Simulation summary

HSE06 predicts that Hf4AlSiC2 [P-6m2] has a calculated band gap of 0.00 eV.
HSE06 predicts that hafnon (hafnium silicate) (under biaxial strain of +2% in the (110) plane, other dimensions fixed) has a mean distance to the nearest neighbour of 1.724 Å, a shortest distance from O to its first shell of neighbours of 1.639 Å and a longest distance from O to its first shell of neighbours of 1.639 Å.
PBEsol gives TlPO4 [I-4] (remark: without LO-TO splitting) a highest zone-center phonon of 979 cm-1.
HSE06 gives rhombohedral BaPdZn2 [#160] (remark: without LO-TO splitting) a highest zone-center phonon of 185 cm-1.
optB88-vdW predicts that LiBiS [P21/m] has a bulk modulus of 24 GPa.
WC gives monoclinic Cs2ZrBrCl5 [#8] (remark: doubtful: it includes the strain energy of another functional's geometry) an energy of mixing from Cs2ZrCl6 and Cs2ZrBr6 in the P-3m1 structure of 2.087 meV/atom.
r2SCAN predicts that dolomite-type BaB2SnO6 (remark: without LO-TO splitting) has a highest zone-center phonon of 1240 cm-1.
r2SCAN+D3(BJ) predicts that tetragonal AuAlTe2 [#122] has a calculated smallest direct gap of 0.811 eV.
r2SCAN gives monoclinic Zr2Co2FeNi [#12] a density of 8.085 g/cm³, a mean distance to the nearest neighbour of 2.569 Å, a lattice constant a of 8.339 Å, a lattice constant b of 4.905 Å, a lattice constant c of 4.986 Å and a β of the conventional cell of 123.3 °.
HSE06 gives Ag7Sn [Fm-3m] (+1% biaxial strain in the (111) plane) a density of states within about 0.2 eV of the Fermi level of 0.262 states/eV per atom, an energy relative to the unstrained cell of 1.559 meV/atom and a mean in-plane stress, positive in tension of 1.343 GPa.
r2SCAN predicts that zinc-blende Si0.5Ge0.5 has a volume of 21.3 Å³/atom.
r2SCAN gives Sn2GeSTe2 [P3m1] (remark: without LO-TO splitting) a highest zone-center phonon of 205 cm-1.
SevenNet-0 (machine-learned potential) gives cubic Ca2AgSn [#225] a formation energy of -0.55 eV/atom.
DD-r2SCANH predicts that r-boron nitride [#160] has a calculated band gap of 6.40 eV. Experiment gives BN (R3m) an optical gap of 5.95 eV (3-layer polytype, 8 K, micro-photoluminescence).
HSE12s predicts that rhombohedral Y2VCu3 [#166] has a magnetic moment of 0.72 μB/atom.
PBEsol+SOC gives Be2CdHgSe4 [I-4] (remark: without LO-TO splitting) a highest zone-center phonon of 501 cm-1.
HSE06 gives MgCdZn2O4 [R3m] a calculated band gap of 2.00 eV.
optB86b-vdW gives orthorhombic ordered Sn0.5Ge0.5O2 [#47] (uniaxial [100] strain of +3%) a calculated band gap of 0.80 eV.
PBEsol gives orthorhombic Sc2InN3 [#71] (uniaxial [100] strain of +1%) a volume of 11.7 Å³/atom.
r2SCAN+D3(BJ) gives tetragonal CuScCl4 [#82] a mean electronic relative permittivity of 3.574, a long-wavelength refractive index (mean over directions) of 1.890 and a birefringence (extraordinary less ordinary index) of 0.120.
PBEsol gives BaLaHf2O6 [P4/mmm] an elastic constant C33 of 347.4 GPa, an elastic constant C44 of 30.63 GPa, a Poisson's ratio (Hill average) of 0.360, a longitudinal speed of sound in a polycrystal of 5.350 km/s, a transverse speed of sound in a polycrystal of 2.502 km/s and an elastic Debye temperature of 347.5 K.
PBEsol predicts that tetragonal Rb2SeCl4I2 [#87] has a calculated band gap of 1.45 eV.
r2SCAN+D3(BJ)-ATM predicts that Au2Al2Se3Te [C2] has a mean electronic relative permittivity of 8.072 and a long-wavelength refractive index (mean over directions) of 2.841.
r2SCAN predicts that orthorhombic BaCdPt2In [#22] has a calculated band gap of 0.00 eV.